## pyrochlore Y2Ti2O7 (Fd-3m)
hybrid DFT (HSE06) results
computed band gap: 4.55 eV

## hexagonal LiTaO2 (P63/mmc, hexagonal)
hybrid DFT (HSE06) results
computed band gap: 2.71 eV

## Ca2Nb2O7 (P21)
G0W0 with spin-orbit coupling results
computed band gap: 5.10 eV
measured: Ca2Nb2O7 (phase not stated): band gap 4.3 eV (powder)

## triclinic Li3Ga(BO3)2 (P-1, triclinic)
hybrid DFT (HSE06) results
computed band gap: 6.20 eV

## orthorhombic Mg7SiN6 (Ibam, orthorhombic)
hybrid DFT (HSE06) results
computed band gap: 2.80 eV

## cubic Li5GaF8 (P4332, cubic)
hybrid DFT (HSE06) results
computed band gap: 8.99 eV

## orthorhombic Li3MoO4 (Pmmn, orthorhombic)
hybrid DFT (HSE06) results
computed band gap: 0.00 eV

## tetragonal Ba3Zr2O7 (I4/mmm, tetragonal)
hybrid DFT (HSE06) results
computed band gap: 4.69 eV

## scheelite-type hafnium germanate
hybrid DFT (HSE06) results
computed band gap: 6.18 eV

## Sr3CaS4 (Cmmm)
hybrid DFT (HSE06) results
computed band gap: 3.43 eV

## monoclinic ZnSnSbP (Cc, monoclinic)
r2SCAN+rVV10 results
computed band gap: 0.59 eV

## orthorhombic Rb2SiAs2 (Ibam, orthorhombic)
hybrid DFT (HSE06) results
computed band gap: 1.70 eV

## o-lutetium manganite
r2SCAN+U results
computed band gap: 0.54 eV
measured: LuMnO3 (P63cm): band gap 1.1 eV (single crystal, onset of optical conductivity)

## monoclinic BaAl4Se7 (Pc, monoclinic)
DD-r2SCANH with spin-orbit coupling results
computed band gap: 4.11 eV

## tetragonal BaBe2P2 (I4/mmm, tetragonal)
hybrid DFT (HSE06) results
computed band gap: 0.83 eV

## monoclinic Zr2NiAs (P21/m, monoclinic)
DFT (r2SCAN) results
computed band gap: 0.00 eV

## monoclinic Mg2ZnTe3 (Cc, monoclinic)
hybrid DFT (HSE06) results
computed band gap: 2.92 eV

## orthorhombic NiInO3 (Pnma, orthorhombic)
hybrid DFT (HSE06) results
computed band gap: 1.95 eV

## monoclinic Ca3LaCr2Ti2O12 (Pm, monoclinic)
hybrid DFT (HSE06) results
computed band gap: 0.62 eV

## orthorhombic CsSmMnSe3 (Cmcm, orthorhombic)
r2SCAN+rVV10 results
remark: 4f levels left out
computed band gap: 2.02 eV

## triclinic Ni4GeB (P-1, triclinic), no spin
DFT (r2SCAN) results
computed band gap: 0.00 eV

## B18H16S2 (P21/c)
hybrid DFT (HSE06) results
computed band gap: 5.22 eV

## monoclinic HgZn2Te3 (Cc, monoclinic)
G0W0 with spin-orbit coupling results
computed band gap: 1.30 eV

## Kurrol's salt (NaPO3) (P21/c)
DFT (r2SCAN) results
computed band gap: 5.91 eV

## tetragonal double perovskite barium yttrium tantalate
G0W0 with spin-orbit coupling results
computed band gap: 5.52 eV
measured: Ba2YTaO6 (Fm-3m): band gap 4.6 eV (powder, diffuse reflectance)

## orthorhombic Ba2CdTe3 (Pnma, orthorhombic)
hybrid DFT (HSE06) results
computed band gap: 2.20 eV

## rhombohedral Ba2CuO2Br (R-3m, rhombohedral)
hybrid DFT (HSE06) results
computed band gap: 3.82 eV

## tetragonal ordered CdTe0.2Se0.8 (I-4m2, tetragonal)
hybrid DFT (HSE06) results
computed band gap: 1.30 eV
measured: CdTe0.2Se0.8 (alloy, P63mc): band gap 1.56 eV (film, optical absorption)

## perovskite CrPuO3
r2SCAN+U results
computed band gap: 0.36 eV

## RbAlSiO4 (Pna21)
hybrid DFT (HSE06) results
computed band gap: 6.25 eV

## orthorhombic MgTe2O5 (Pbcn, orthorhombic)
hybrid DFT (HSE06) results
computed band gap: 3.34 eV

## orthorhombic MnV2O5 (Cmcm, orthorhombic)
hybrid DFT (HSE06) results
computed band gap: 3.59 eV